Calculated properties

We ran SOGGA on the hexagonal PdCu2Sn2 (11-20) surface (space group P-6m2, hexagonal) (thickness t = 4.4 Å) and found that its workfunction is 4.55 eV.

We ran r2SCAN on the (010) surface of NbCrTe5 (space group P21/m) (7.6 Å film) and found that its magnetic moment is 0.36 Bohr magnetons per atom.

In the lab, LuPO4 (I41/amd) shows a formation enthalpy of -1956 kJ/mol (powder, 298.15 K, oxide-melt solution calorimetry). When LuPO4 (space group P4/nbm) is calculated with WC, the ΔH_f is -2.92 eV atom⁻¹.

When monoclinic Nb2VC2 (space group C2/m, monoclinic) is calculated with r2SCAN, the ΔH_f is -0.66 eV atom⁻¹.

When the monoclinic Sc6SbSe5 (0 1 0) surface (space group C2/m, monoclinic) (thickness t = 11.6 Å) is calculated with r2SCAN, the density of electronic states g(E) within roughly 0.2 eV on either side of the Fermi level is 0.506 states/eV per atom.

We ran HSE06 on a neutral tellurium vacancy (site 6 of 8) in trigonal Be4CdZn3Te8 (space group P3m1, trigonal) (relative to the pure elements, supercell of 48 atoms) (remark: doubtful: it includes the strain energy of another functional's geometry) and found that its defect formation enthalpy ΔH_f is 1.44 eV.

When orthorhombic SrCaInN (space group Cmcm, orthorhombic) is calculated with r2SCAN, the mean atomic volume is 24.4 Å3/atom.

We ran LDA on neutral interstitial indium in hexagonal Zr4InN3 (space group P6_3/mmc, hexagonal) (cell size N_atoms = 48) and found that its density of electronic states g(E) within roughly 0.4 eV on either side of the Fermi level is 0.325 states/eV per atom.